{"formula": "In2Ga2AsSb3", "sg": "P3m1", "xc": "DFT-PBEsol", "formation enthalpy [eV per atom]": -0.1}
{"formula": "Ta3Pt4Cu", "sg": "Pmmm", "xc": "DFT-PBEsol", "formation enthalpy [eV per atom]": -0.5}
{"formula": "rutile SnO2", "sg": "P42/mnm", "case": "+1.6% uniaxial strain along [110]", "xc": "HISS", "average volume per atom [Å3/atom]": 12, "experiment": "unstrained SnO2 (P42/mnm): volume = 11.92 Å³/atom (diffraction)"}
{"formula": "Fe₂PtPdNi₂", "sg": "P4/mmm", "xc": "PET-OMat-S (machine-learned potential)", "formation enthalpy [eV per atom]": -0.1}